Calculated properties

Al2 In1 P2 Sb1 (No. 156) by r2SCAN+D3(BJ)-ATM -> formation energy per atom -0.41 eV/atom
Co1 Li2 Mn3 O8 (No. 166), +2% [11-20] uniaxial strain by GGA-PBE -> unit-cell parameter a 5.737 Å, c lattice constant 14.08 Å, ρ_calc 4.479 g/cm³, average nearest-neighbor distance 1.930 Å, minimum distance from O to its nearest neighbors 1.920 Å, d_max from O to its first coordination shell 1.968 Å
Al1 N6 Sc4 Y1 (No. 5) by GGA-PBE (remark: without LO-TO splitting) -> highest Γ-point phonon frequency 641 1/cm
Al1 H6 Li3 (No. 148), +2% [0001] uniaxial strain by GGA-PBEsol -> CBM effective mass 0.61 m0
WP2 (P63/mmc) by GGA-PBE -> formation energy per atom -0.35 eV/atom
TiZrO4 (Cmmm) by r²SCAN -> V/N 11.6 Å^3/atom
As1 Ga1 In1 P1 (No. 115), biaxially strained by +1.5% in the (001) plane by PBE0@PBE -> calculated E_g (direct) 1.738 eV
C1 Hf2 N2 Zr1 (No. 139) by GGA-PBEsol -> ρ_calc 11.45 g/cm³, average nearest-neighbor distance 2.260 Å, unit-cell parameter a 3.213 Å, c lattice constant 13.71 Å, mean distance d_avg of the 6 nearest atoms from the Zr site 2.295 Å
ZnO (F-43m) by revPBE -> V/N 12.7 Å^3/atom; vs lab value: ZnO (P63mc): volume 11.90 Å³/atom (298 K, diffraction)
Ru1 Ti1 (No. 129), in the TiCu lattice by PET-OMat-S (machine-learned potential) -> lowest ω_opt(Γ) (< 0 if imaginary) 99.69 1/cm
Mg1 S6 Se2 Zn7 (No. 156), biaxially strained by +3% in the (0001) plane by GGA-PBEsol -> CBM effective mass 0.15 m0
Mg1 S3 Se2 Sn4 (No. 8) by SevenNet-0 (machine-learned potential) -> formation energy per atom -0.59 eV/atom
Ge1 I3 K1 (No. 221) by TPSS -> V/N 40.9 Å^3/atom
Sc2InAlO6 (P-6m2), on the lattice of Sc2GaAlO6 by mBJ -> calculated E_g (direct) 5.038 eV
Ni1 Pt5 Si3 (No. 38) by GGA-PBEsol -> DOS near E_F (about ±0.2 eV) 0.219 states/eV per atom
Al2 Ge2 Sr1 (No. 164) by r²SCAN -> V/N 23.1 Å^3/atom